We ran PBEsol on Mn3AuZn2 [Cmmm] (+1.6% uniaxial strain along [001]) and found that its maximum first-shell bond length around gold is 2.727 angstrom and its avg. transverse strain ε_T is -0.793 %.
When SiGe [P3m1] is calculated with GLLB-SC, the effective mass of electrons is 0.24 m_e.
When NiPt [R-3m] (uniaxial strain ∥ [0001]: -1.2%) is calculated with LDA, the DOS near E_F (about ±0.2 eV) is 1.633 states/eV per atom, the mean Fermi velocity ⟨v_F⟩ is 3.169 10⁵ m/s, the spin polarisation of the electronic states near the Fermi level is -51.44 % and the largest single-site spin moment (m_max) is 0.686 Bohr magnetons. Measurements on unstrained Ni0.5Pt0.5 (alloy, Fm-3m) find an ordered moment of 0.28 μB (for Ni, magnetic diffuse neutron scattering).
We ran HSE06 on Ba4HfZrTi2O12 [Amm2] and found that its calculated VBM–CBM gap is 3.9 eV.
When Cd2SSe [Amm2] is calculated with LDA (remark: doubtful: it includes the strain energy of another functional's geometry), the heat of formation is -0.4 eV/atom.
We ran SevenNet-l3i5 (machine-learned potential) on Si2GeSn [P3m1] (+0.8% isotropic strain within the (11-20) plane) and found that its volume per atom is 25 Å³/atom.
We ran PBE on BaCuF4 [Cmc21] (-1.5% biaxial strain in the (001) plane) and found that its maximum first-shell bond length around copper is 2.122 angstrom and its (001) out-of-plane strain is 1.798 %.
When Cs3Sb (caesium antimonide) [Fm-3m] (at 2 GPa) is calculated with PBE (remark: doubtful), the orientationally averaged electronic relative permittivity ε_r,∞ is 8.657 and the polarization-averaged long-wavelength refractive index is 2.942. As measured, Cs3Sb (phase not stated) at ambient pressure has a refractive index of 3.61 (at 1064 nm).
When TiZn2 Laves phase is calculated with PBE (remark: doubtful), the DOS near E_F (about ±0.4 eV) is 1.098 states/eV per atom.
When AuCrO2 [R-3m] (on the lattice of AgCrO2) is calculated with PBE0, the net spin moment is 0.8 Bohr magnetons per atom.
We ran PBEsol on Sc2In2As3N [I4/mmm] and found that its a-axis length is 5.218 angstrom, its c-axis length is 11.42 angstrom, its volumetric mass density is 5.965 g cm⁻³ and its average nearest-neighbour interatomic distance is 2.465 angstrom.
We ran r2SCAN on SnIn2SiO6 [I4/m] (remark: doubtful: it includes the strain energy of another functional's geometry) and found that its heat of formation is -1.6 eV/atom.
When AlB5N4P2 [Amm2] is calculated with PBE+D3(BJ), the volume per atom is 12 Å³/atom.
We ran PBE0@PBE on SnCdS2 [P-6m2] and found that its calculated VBM–CBM gap is 1.6 eV.
When B2 WMo [Pm-3m] (+1.5% biaxial strain in the (001) plane, other dimensions held) is calculated with PBE, the average nearest-neighbour interatomic distance is 2.772 angstrom, the smallest first-neighbour distance of tungsten is 2.772 angstrom and the maximum first-shell bond length around tungsten is 2.772 angstrom.
When an isolated sheet of SnS2 (tin(IV) sulfide) (under an in-plane biaxial strain of +3%) is calculated with PBEsol+D3(BJ), the VBM depth below vacuum is 6.9 eV.
We ran GFN1-xTB (tight binding) on SnPt3Se8 [C2/m] (+2% isotropic strain within the (100) plane) and found that its DOS near E_F (about ±0.4 eV) is 0.350 states/eV per atom.
We ran PET-OMAD-S (machine-learned potential) on GeSiN2O [Cc] (-3% biaxial strain in the (010) plane) and found that its volume per atom is 12 Å³/atom.
We ran MACE-MPA-0 (machine-learned potential) on TaNi3Cu3Ga [Pmmm] (at 12 GPa) and found that its volume per atom is 12 Å³/atom.
When CaNi9Ag2 [P6_3/mmc] is calculated with PBE, the largest single-site spin moment (m_max) is 0.520 Bohr magnetons.
We ran PBE on Pd6SiGe2 [P-6] and found that its DOS near E_F (about ±0.2 eV) is 0.245 states/eV per atom.
When SiC (silicon carbide) [R3m] is calculated with MACE-MPA-0 (machine-learned potential), the volume per atom is 11 Å³/atom. As measured, SiC (P3m1) has a volume of 10.33 Å³/atom (diffraction).
When NbW2Mo3 [C2/m] (+1.6% biaxial strain in the (010) plane) is calculated with PET-MAD-S 1.6 (machine-learned potential), the elastic strain energy is 8.497 meV atom⁻¹ and the mean biaxial stress (tension positive) is 5.133 GPa.
When MnTe [P63/mmc] is calculated with MACE-MPA-0 (machine-learned potential), the volume per atom is 24 Å³/atom. Experimentally, MnTe (Fm-3m) has a volume of 26.73 Å³/atom (diffraction).
We ran PBEsol on ScInN2 [P-4m2] and found that its effective mass of electrons is 0.27 m_e.
When La2YSc3O9 [P3m1] is calculated with r2SCAN, the volume per atom is 13 Å³/atom.
We ran PBE on AuCuSn2 [P3m1] (-2.4% isotropic strain within the (0001) plane) and found that its DOS near E_F (about ±0.4 eV) is 0.344 states/eV per atom and its mean biaxial stress (tension positive) is -3.716 GPa.
When Hf3PtSi4 [Pm] (in the Ti3PtSi4 lattice) is calculated with PBEsol, the average nearest-neighbour interatomic distance is 2.455 angstrom and the average distance from the Hf site to its 7 nearest neighbors is 2.620 angstrom.
We ran LDA on VC [Fm-3m] (on the lattice of TaC) and found that its net spin moment is 0.0 Bohr magnetons per atom.
We ran EAM (force field) on FePt2Ni2 [Imm2] and found that its bulk modulus B_0 is 188 GPa.
We ran PBEsol on LaRu2Ge2 [I4/mmm] and found that its ρ_0 × λ (∥ c) is 9.485 10⁻¹⁶ Ω m².
We ran vdW-DF-C09 on MnNiP2S6 [C2] (+2.4% isotropic strain within the (001) plane) and found that its net spin moment is 0.3 Bohr magnetons per atom.